YNbN₂ [P6₃/mmc], (0001) in-plane biaxial strain of +4.5%
functional: PET-OMAD-S (machine-learned potential)
volume: 12.7 Å³ per atom

LaCo₂Ga₅ [Immm]
functional: r2SCAN+rVV10
volume: 16.6 Å³ per atom

GaSnSb [P-3m1]
functional: OFR2
volume: 30.6 Å³ per atom

MgLiVO₄ [Cmcm], pressure: 2.5 GPa
functional: DFT (PBEsol)
volume: 10.5 Å³ per atom
experimental value: MgLiVO4 (Cmcm) at ambient pressure: volume = 10.80 Å³/atom (293 K, diffraction)

ScAgSe2 [P3m1]
functional: TPSS
volume: 24.0 Å³ per atom

PtSbSe [Pmn2₁]
functional: r2SCAN meta-GGA
volume: 22.6 Å³ per atom

SrCaPd₂Si₂ [P4mm]
functional: MS-PBEl
volume: 22.0 Å³ per atom

Mg₂MnI₆ [C2/m]
functional: r2SCAN+rVV10
volume: 34.1 Å³ per atom

Hf2TiNbN4 [P2/m]
functional: r2SCAN meta-GGA
volume: 10.9 Å³ per atom

Sc2Zn2Sn [Cmmm]
functional: PET-OMat-S (machine-learned potential)
volume: 19.5 Å³ per atom

ZrNbV₂Ge₂ [P4mm]
functional: PET-OMAD-S (machine-learned potential)
volume: 15.7 Å³ per atom

RuAgBi₂O₆ [R3]
functional: HSE06 hybrid DFT
remark: doubtful
volume: 14.3 Å³ per atom

AgCuSc₂Se₄ [I4̄2m]
functional: vdW-DF-cx
volume: 25.3 Å³ per atom

beta-cristobalite silica [I4̄2d]
functional: r2SCAN meta-GGA
volume: 15.0 Å³ per atom
experimental value: SiO2 (P3121): volume = 12.58 Å³/atom (diffraction)

BaPdSi3 [Fmm2]
functional: DFT (PBEsol)
volume: 19.3 Å³ per atom

GaAl₂BP₄ [P3m1]
functional: HSE06 hybrid DFT
volume: 18.2 Å³ per atom

HgZnPb₂Bi₄ [I4̄]
functional: r2SCAN meta-GGA
volume: 38.0 Å³ per atom

NaKAuP [Ama2]
functional: r2SCAN meta-GGA
volume: 25.1 Å³ per atom

mercury telluride (HgTe) [P4₂/mnm]
functional: MS-B86bl
volume: 37.4 Å³ per atom
experimental value: HgTe (F-43m): volume = 33.50 Å³/atom (diffraction)

VMo₅ [Cmmm]
functional: PET-OMAD-S (machine-learned potential)
volume: 14.9 Å³ per atom

In₃GaAsPSb₂ [Cm]
functional: HISS+SOC
volume: 28.7 Å³ per atom

Cr2Co [Fd-3m]
functional: DFT-LDA
volume: 10.8 Å³ per atom

Al5N3O3 [Pmm2]
functional: HSE06 hybrid DFT
volume: 11.3 Å³ per atom

W2Al [I4/mcm]
functional: r2SCAN meta-GGA
volume: 15.3 Å³ per atom

Fr2BaSrF6 [Fm-3m], +2% biaxial strain in the (111) plane
functional: DFT (PBEsol)
volume: 23.8 Å³ per atom

Sr₂Au₂PAs [P6̄m2]
functional: r2SCAN meta-GGA
volume: 24.0 Å³ per atom

AgHg₂GaTe₄ [I4̄2m], (001) in-plane biaxial strain of +1.2%
functional: DFT-LDA
volume: 31.8 Å³ per atom

BaMg [Fd3̄m]
functional: DFT (PBEsol)
volume: 34.4 Å³ per atom

RbCu3SSe [P3m1]
functional: HSE03
volume: 27.8 Å³ per atom

Zr₄C₂SSe [P6̄m2]
functional: DFT (PBEsol)
volume: 15.5 Å³ per atom

Zr₂Ni₂GaSb [I4̄2d]
functional: HSE06 hybrid DFT
volume: 17.9 Å³ per atom

Na₂CaHfTe₄ [P2/m], pressure: 8 GPa
functional: PET-MAD-S 1.6 (machine-learned potential)
volume: 25.5 Å³ per atom